Calculated properties

Q: What does r2SCAN give for ScAl<sub>3</sub>Se<sub>6</sub> [P-31c, #163]?
A: The density is 3.01 g/cm³, the energy above competing phases is 9 meV/atom and the cohesive energy is 4.24 eV/atom.

Task: estimate the r²SCAN+rVV10 result for ThHfZr<sub>2</sub>TeS<sub>11</sub> [Pm, #6].
Answer: volume 23 Å³ per atom

Task: estimate the r2SCAN result for Ta5VRe4 [P4/mmm].
Answer: magnetic moment 0.0 μB per atom

Q: What does r2SCAN give for NaSrAu<sub>2</sub>Sb<sub>2</sub> [P-3m1, #164]?
A: The density is 7.43 g/cm³, the energy above competing phases is 34 meV/atom, the cohesive energy is 3.16 eV/atom and the states at Fermi level is 0.43 per eV per atom.

Q: What does r²SCANh, of the electrons alone, at long wavelengths give for LiSi2As3 [Cmc21]?
A: The birefringence is 0.196 and the refractive index is 3.051.

Task: estimate the r²SCAN+rVV10 result for high-temperature hexagonal BaAl<sub>2</sub>O<sub>4</sub>.
Answer: volume 15 Å³ per atom
In the lab, it shows a volume of 14.82 Å³/atom (diffraction).

Q: What does r²SCAN+rVV10 give for Na<sub>2</sub>PdP<sub>2</sub> [Cmcm, #63]?
A: The volume is 21 Å³ per atom.

Q: What does r2SCAN give for a (0 2 1)-oriented surface of Cs<sub>2</sub>Rb<sub>8</sub>Cr<sub>11</sub>Te<sub>16</sub> [Cm, #8]?
A: The surface energy is 0.2 J/m².

Task: estimate the r²SCAN+U result for AlVO<sub>4</sub> [C222<sub>1</sub>, #20].
Answer: volume 20 Å³ per atom

Q: What does r2SCAN give for CdZnSi<sub>2</sub>As<sub>2</sub>P<sub>2</sub> [P1, #1]?
A: The electronic permittivity by r2SCAN is 10.41.

Q: What does r2SCAN give for SrRu<sub>2</sub>As<sub>2</sub> [I4/mmm, #139]?
A: The density is 7.34 g/cm³, the energy above competing phases is -117 meV/atom, the cohesive energy is 4.79 eV/atom and the states at Fermi level is 0.33 per eV per atom.

Q: What does Boltzmann equation in the hybrid HSE06+D3 give for BaGeAs2 [I-42d] (temperature: 300)?
A: The mean width of the phonons, as a share of their frequency, at 300 K by the Boltzmann equation in HSE06 is 3.99 % and the share of the lattice thermal conductivity that is tunnelling between modes at 300 K by the Boltzmann equation in HSE06 is 16.15 %.

Q: What does r²SCAN+U give for K<sub>2</sub>Cu<sub>3</sub>(SeO<sub>3</sub>)<sub>4</sub> [P-1, #2]?
A: The formation energy is -1.1 eV per atom.

Q: What does r²SCAN+rVV10, without spin-orbit coupling, over all directions give for NaAgGaAlO<sub>4</sub> [P3m1, #156]?
A: The electron effective mass is 0.60 electron masses.

Task: estimate the PBE0 result for HfO<sub>2</sub> [I4/m, #87].
Answer: volume 16 Å³ per atom
When HfO2 (P21/c) is measured, the volume is 11.53 Å³/atom (diffraction).

Q: What does r2SCAN give for Ca<sub>3</sub>Y<sub>2</sub>Cu<sub>5</sub>O<sub>10</sub> [P4/mmm, #123] (wavelength: 633, thickness: 10)?
A: The least plasma energy over polarisations is 0.64 eV, the ratio of the second-greatest to the greatest of the three principal plasma energies is 1, the width of the clear window above the lowest plasmon is 0.26 eV, the reflectance at 633 nm is 15 %, the plasmonic quality −ε1/ε2 at 633 nm is 0.00 and the lightness L* is 41.

Task: estimate the r2SCAN result for the (10-1) surface of Bi8SiF6 [P1].
Answer: surface energy 0.1 J/m²

Task: estimate the Boltzmann equation in r²SCAN result for MgZn<sub>2</sub>O<sub>3</sub> [Imm2, #44].
Answer: share of the lattice thermal conductivity that is tunnelling between modes at 300 K by the Boltzmann equation in r2SCAN 0.42 %, ratio of the best direction's lattice thermal conductivity to the worst's at 300 K by the Boltzmann equation in r2SCAN 1.37, lattice thermal conductivity in its worst direction at 300 K by the Boltzmann equation in r2SCAN 29.00 W/(m K), mean width of the phonons, as a share of their frequency, at 300 K by the Boltzmann equation in r2SCAN 0.97 % and mean lattice thermal conductivity in r2SCAN at 300 K 33.7 W/(m K)

Task: estimate the r²SCAN+U result for Mn<sub>2</sub>O<sub>3</sub> [R-3, #148].
Answer: formation energy -2.0 eV per atom
As measured, Mn2O3 (cubic, Ia-3) has a formation enthalpy of -958 kJ/mol (298 K).

Task: estimate the r2SCAN result for the (2-1-16) surface of La7Y2BiP6S2 [R-3].
Answer: surface energy 0.6 J/m²

Task: estimate the r2SCAN result for FeNi8 [I4/mmm].
Answer: bulk modulus 219 GPa

Q: What does r2SCAN give for FeAl<sub>3</sub>N<sub>4</sub> [P-43m, #215]?
A: The magnetic moment is 0.0 μB per atom.

Q: What does r2SCAN give for Tb<sub>8</sub>P<sub>2</sub>Se<sub>7</sub> [P-31m, #162] (remark: 4f moments left out)?
A: The magnetic moment is 0.0 μB per atom.

Task: estimate the r2SCAN result for KNiF<sub>5</sub> [P2<sub>1</sub>2<sub>1</sub>2<sub>1</sub>, #19].
Answer: bulk modulus 25 GPa

Task: estimate the r2SCAN result for Na<sub>2</sub>GaAlSn<sub>4</sub> [P2<sub>1</sub>, #4].
Answer: volume 27 Å³ per atom

Task: estimate the r2SCAN result for C54 TiSi2 [Fddd].
Answer: root-mean-square Fermi velocity 6.53 10⁵ m/s, plasma frequency along a 5.46 eV, plasma frequency along b 5.41 eV and plasma frequency along c 5.12 eV

Q: What does G0W0 with the Bethe-Salpeter equation (from r²SCAN) give for rutile (TiO<sub>2</sub>)?
A: The calculated optical gap by G0W0 and the Bethe-Salpeter equation is 3.20 eV, the energy of the lowest direct exciton by G0W0 and the Bethe-Salpeter equation is 3.23 eV and the calculated binding energy of the exciton that the optical gap counts is 0.23 eV.
In the lab, it shows a band gap of 3.0 eV (rutile, direct).

Task: estimate the Boltzmann equation in r²SCAN+rVV10 result for CuGe2P3 [Cc] (temperature: 300).
Answer: mean lattice thermal conductivity in r2SCAN with dispersion forces at 300 K 39.7 W/(m K), lattice thermal conductivity in its worst direction at 300 K by the Boltzmann equation in r2SCAN 37.95 W/(m K), ratio of the best direction's lattice thermal conductivity to the worst's at 300 K by the Boltzmann equation in r2SCAN 1.11 and mean width of the phonons, as a share of their frequency, at 300 K by the Boltzmann equation in r2SCAN 0.61 %
Experimentally, CuGe2P3 (phase not stated) has a thermal conductivity of 3.76 W/(m K) (300 K).

Q: What does r²SCAN, with independent particles give for Dy<sub>3</sub>Er<sub>3</sub>Pb<sub>2</sub>B<sub>2</sub> [R-3m, #166]?
A: The film's extinction coefficient k at 365 nm is 3.16 and the film's refractive index n at 365 nm is 3.40.

Q: What does PBEsol give for NaCl-type GeAs?
A: The magnetic moment is 0.0 μB per atom.

Q: What does r2SCAN give for MnCoRhGa [F-43m, #216]?
A: The bulk modulus is 169 GPa.

Q: What does r²SCAN, from the optical spectrum give for In<sub>6</sub>Ga [Pbcm, #57]?
A: The plasma energy of the free electrons is 5.29 eV.